Sr2CaMgCu4As4 [C2/m, monoclinic] | PET-OMat-S (machine-learned potential) | Hill-averaged shear modulus G_H: 35.88 GPa | aggregate Young's modulus Y (VRH): 90.27 GPa | Poisson's ratio (Hill): 0.258 | v_L (polycrystal): 4.540 km/s | polycrystalline shear wave velocity: 2.593 km/s | θ_D^el: 313.1 K
NbZrInC [P-3m1, trigonal] | SevenNet-l3i5 (machine-learned potential) | Hill-averaged shear modulus G_H: 53.93 GPa | aggregate Young's modulus Y (VRH): 141.2 GPa | elastic constant C11: 194.3 GPa | elastic constant C12: 81.67 GPa | elastic constant C13: 87.33 GPa | elastic constant C33: 211.6 GPa
La2S2HF [P-6m2, hexagonal] | PET-MAD-S 1.6+D3(BJ) (machine-learned potential) | Hill-averaged shear modulus G_H: 43.91 GPa | aggregate Young's modulus Y (VRH): 112.0 GPa | elastic constant C11: 167.6 GPa | elastic constant C12: 76.76 GPa | elastic constant C13: 46.36 GPa | elastic constant C33: 106.0 GPa
VAl2Fe [Cccm] | SevenNet-0 (machine-learned potential) (remark: doubtful: it relaxed to a cell whose proportions differ from the given one's by over 8%) | Hill-averaged shear modulus G_H: 40.19 GPa | aggregate Young's modulus Y (VRH): 110.7 GPa | highest Γ-point phonon frequency of the simulation cell: 393.3 cm^-1 | total-energy difference E − E(ordered I4/mmm): 12.43 meV atom⁻¹ | Poisson's ratio (Hill): 0.377 | v_L (polycrystal): 6.396 km/s
Zn2SbPO6 [Cmcm, orthorhombic] | PET-OMat-S (machine-learned potential) | Hill-averaged shear modulus G_H: 36.25 GPa | aggregate Young's modulus Y (VRH): 95.84 GPa | Poisson's ratio (Hill): 0.322 | v_L (polycrystal): 5.287 km/s | polycrystalline shear wave velocity: 2.708 km/s | θ_D^el: 386.6 K
Li2SrO2 [P-3m1, trigonal] | PBEsol | Hill-averaged shear modulus G_H: 54.17 GPa | aggregate Young's modulus Y (VRH): 133.8 GPa | elastic constant C11: 138.5 GPa | elastic constant C12: 42.96 GPa | elastic constant C13: 54.73 GPa
PbMgPF [P4/nmm, tetragonal] | rev-vdW-DF2 | Hill-averaged shear modulus G_H: 14.88 GPa | aggregate Young's modulus Y (VRH): 40.92 GPa | elastic constant C11: 107.3 GPa | elastic constant C12: 32.63 GPa | elastic constant C13: 37.43 GPa
TiPtSi [Pnma, orthorhombic] | PET-OMat-S (machine-learned potential) | Hill-averaged shear modulus G_H: 84.69 GPa | aggregate Young's modulus Y (VRH): 220.3 GPa | Poisson's ratio (Hill): 0.301 | v_L (polycrystal): 5.446 km/s | polycrystalline shear wave velocity: 2.906 km/s | θ_D^el: 392.3 K
BaLa2Ir [R-3m], on the lattice of BaLa2Co | PET-OMat-S (machine-learned potential) | Hill-averaged shear modulus G_H: 8.52 GPa | aggregate Young's modulus Y (VRH): 22.69 GPa | elastic constant C11: 51.17 GPa | elastic constant C12: 14.71 GPa | elastic constant C13: 11.21 GPa | elastic constant C33: 31.16 GPa
Ca2MnCl6 [R-3, rhombohedral] | BEEF-vdW | Hill-averaged shear modulus G_H: 8.42 GPa | aggregate Young's modulus Y (VRH): 21.62 GPa | elastic constant C11: 48.60 GPa | elastic constant C12: 14.04 GPa | elastic constant C13: 7.04 GPa | elastic constant C33: 17.64 GPa
Cu2MnSiSe4 [I-42m] | MACE-MPA-0 (machine-learned potential) | Hill-averaged shear modulus G_H: 18.97 GPa | aggregate Young's modulus Y (VRH): 51.44 GPa | elastic constant C11: 79.05 GPa | elastic constant C12: 55.40 GPa | elastic constant C13: 49.97 GPa | elastic constant C33: 69.18 GPa
Sr2Hg2As3 [C2/m, monoclinic] | SevenNet-l3i5 (machine-learned potential) | Hill-averaged shear modulus G_H: 17.81 GPa | aggregate Young's modulus Y (VRH): 46.56 GPa | Poisson's ratio (Hill): 0.307 | v_L (polycrystal): 3.034 km/s | polycrystalline shear wave velocity: 1.602 km/s | θ_D^el: 176.9 K
ordered Mg0.5Cd0.5BeTe2 [P3m1, trigonal] | SevenNet-l3i5+D3(BJ) (machine-learned potential) | Hill-averaged shear modulus G_H: 14.69 GPa | aggregate Young's modulus Y (VRH): 39.24 GPa | elastic constant C11: 57.18 GPa | elastic constant C12: 30.11 GPa | elastic constant C13: 24.18 GPa | elastic constant C33: 90.16 GPa
ZrAuIn [P-42m] | PET-OMAD-S (machine-learned potential) | Hill-averaged shear modulus G_H: 28.52 GPa | aggregate Young's modulus Y (VRH): 78.29 GPa | highest Γ-point phonon frequency of the simulation cell: 199.4 cm^-1 | total-energy difference E − E(ordered F-43m): 237.6 meV atom⁻¹ | Poisson's ratio (Hill): 0.373 | v_L (polycrystal): 3.786 km/s
CsSrCaO6Br [R3, rhombohedral] | SevenNet-l3i5 (machine-learned potential) | Hill-averaged shear modulus G_H: 23.80 GPa | aggregate Young's modulus Y (VRH): 62.77 GPa | elastic constant C11: 99.63 GPa | elastic constant C12: 49.75 GPa | elastic constant C13: 36.43 GPa | elastic constant C33: 80.66 GPa
Li6AsP [P-6m2] | PBEsol | Hill-averaged shear modulus G_H: 32.78 GPa | aggregate Young's modulus Y (VRH): 76.50 GPa | elastic constant C11: 95.65 GPa | elastic constant C12: 20.67 GPa | elastic constant C13: 2.99 GPa
CaSnBi2O8 [Cmmm, orthorhombic] | SevenNet-l3i5+D3(BJ) (machine-learned potential) | Hill-averaged shear modulus G_H: 51.89 GPa | aggregate Young's modulus Y (VRH): 136.4 GPa | Poisson's ratio (Hill): 0.314 | v_L (polycrystal): 5.230 km/s | polycrystalline shear wave velocity: 2.722 km/s | θ_D^el: 376.9 K
ordered Ga0.75Al0.25As0.75Sb0.25 [R3m, rhombohedral] | PET-OMat-S+D3(BJ) (machine-learned potential) | Hill-averaged shear modulus G_H: 35.41 GPa | aggregate Young's modulus Y (VRH): 89.19 GPa | elastic constant C11: 114.9 GPa | elastic constant C12: 38.02 GPa | elastic constant C13: 31.01 GPa | elastic constant C33: 126.0 GPa
Cd4N3 [I4/mmm, tetragonal] | SevenNet-l3i5 (machine-learned potential) | Hill-averaged shear modulus G_H: 18.50 GPa | aggregate Young's modulus Y (VRH): 51.30 GPa | elastic constant C11: 110.3 GPa | elastic constant C12: 98.54 GPa | elastic constant C13: 45.45 GPa | elastic constant C33: 97.50 GPa
Mg4Pd3Cd [R-3m] | PET-OMat-S (machine-learned potential) | Hill-averaged shear modulus G_H: 24.45 GPa | aggregate Young's modulus Y (VRH): 66.46 GPa | elastic constant C11: 130.5 GPa | elastic constant C12: 61.91 GPa | elastic constant C13: 45.55 GPa | elastic constant C33: 139.8 GPa
Co5NiCu [I4mm] | PET-OMat-S (machine-learned potential) | Hill-averaged shear modulus G_H: 85.45 GPa | aggregate Young's modulus Y (VRH): 219.9 GPa | elastic constant C11: 322.1 GPa | elastic constant C12: 63.05 GPa | elastic constant C13: 136.7 GPa | elastic constant C33: 229.2 GPa
B5N4P [I-4m2, tetragonal] | MACE-MPA-0 (machine-learned potential) (remark: doubtful: it relaxed to a cell whose proportions differ from the given one's by over 8%) | Hill-averaged shear modulus G_H: 208.7 GPa | aggregate Young's modulus Y (VRH): 515.4 GPa | elastic constant C11: 588.8 GPa | elastic constant C12: 128.2 GPa | elastic constant C13: 222.3 GPa | elastic constant C33: 602.4 GPa
Mn4NiAl5 [P4/mmm, tetragonal] | PET-OMat-S (machine-learned potential) | Hill-averaged shear modulus G_H: 84.21 GPa | aggregate Young's modulus Y (VRH): 211.3 GPa | elastic constant C11: 283.9 GPa | elastic constant C12: 62.54 GPa | elastic constant C13: 109.2 GPa | elastic constant C33: 177.4 GPa
Ba6SnO8 [Fm-3m], on the lattice of Sr6SnO8 | SevenNet-0 (machine-learned potential) | Hill-averaged shear modulus G_H: 39.51 GPa | aggregate Young's modulus Y (VRH): 109.5 GPa | elastic constant C11: 257.8 GPa | elastic constant C12: 110.9 GPa | elastic constant C44: 25.39 GPa | Poisson's ratio (Hill): 0.386
AuBiTe [C2/c, monoclinic] | PET-OMAD-S (machine-learned potential) (remark: doubtful: it relaxed to a cell whose proportions differ from the given one's by over 8%) | Hill-averaged shear modulus G_H: 16.55 GPa | aggregate Young's modulus Y (VRH): 43.42 GPa | Poisson's ratio (Hill): 0.312 | v_L (polycrystal): 2.356 km/s | polycrystalline shear wave velocity: 1.232 km/s | θ_D^el: 136.6 K
ordered K0.5Na0.5AlGe [P4mm, tetragonal] | PBEsol | Hill-averaged shear modulus G_H: 9.61 GPa | aggregate Young's modulus Y (VRH): 25.90 GPa | elastic constant C11: 51.41 GPa | elastic constant C12: 48.20 GPa | elastic constant C13: 14.93 GPa | elastic constant C33: 28.20 GPa
Ti3VC3 [Cmcm, orthorhombic] | GFN1-xTB (tight binding) | Hill-averaged shear modulus G_H: 112.0 GPa | aggregate Young's modulus Y (VRH): 288.5 GPa | Poisson's ratio (Hill): 0.288 | v_L (polycrystal): 8.446 km/s | polycrystalline shear wave velocity: 4.608 km/s | θ_D^el: 701.6 K
CuZnInSe3 [Cm] | PBEsol | Hill-averaged shear modulus G_H: 24.31 GPa | aggregate Young's modulus Y (VRH): 64.64 GPa | Poisson's ratio (Hill): 0.329 | v_L (polycrystal): 4.114 km/s | polycrystalline shear wave velocity: 2.075 km/s | θ_D^el: 241.6 K; vs measured: CuZnInSe3 (alloy, F-43m): Debye temperature 223 K (calorimetric, fit of Cp/T against T² below 6 K)
RbGdTe2 [R-3m, rhombohedral] | PBEsol | Hill-averaged shear modulus G_H: 16.70 GPa | aggregate Young's modulus Y (VRH): 41.86 GPa | elastic constant C11: 51.79 GPa | elastic constant C12: 14.06 GPa | elastic constant C13: 18.67 GPa | elastic constant C33: 48.37 GPa
InB6Sb7 [R3, rhombohedral] | SevenNet-0+D3(BJ) (machine-learned potential) | Hill-averaged shear modulus G_H: 28.39 GPa | aggregate Young's modulus Y (VRH): 78.07 GPa | elastic constant C11: 145.5 GPa | elastic constant C12: 83.72 GPa | elastic constant C13: 80.72 GPa | elastic constant C33: 155.7 GPa
Hf3Nb2O10 [R-3m, rhombohedral] | PET-OMat-S (machine-learned potential) | Hill-averaged shear modulus G_H: 125.9 GPa | aggregate Young's modulus Y (VRH): 322.6 GPa | elastic constant C11: 404.6 GPa | elastic constant C12: 141.5 GPa | elastic constant C13: 188.9 GPa | elastic constant C33: 359.9 GPa
Zn2HgS2Te [I-4m2, tetragonal] | Stillinger-Weber (force field) | Hill-averaged shear modulus G_H: 30.49 GPa | aggregate Young's modulus Y (VRH): 81.33 GPa | elastic constant C11: 137.3 GPa | elastic constant C12: 53.86 GPa | elastic constant C13: 63.60 GPa | elastic constant C33: 101.5 GPa